La2(SeO3)3 (Pnma): theory against experiment

Volume
- calculated, DFT-r2SCAN: 15.4 Å³/atom
- measured: 15.13 Å³/atom (300 K, diffraction)

Formation energy
- calculated, DFT-r2SCAN: -2.044 eV/atom
- measured: -2852.2 kJ/mol, or -2.1115 eV/atom (formation enthalpy, 298.15 K, solution calorimetry)
- measured: -2852.2 kJ/mol, or -2.1115 eV/atom (formation enthalpy, 298 K)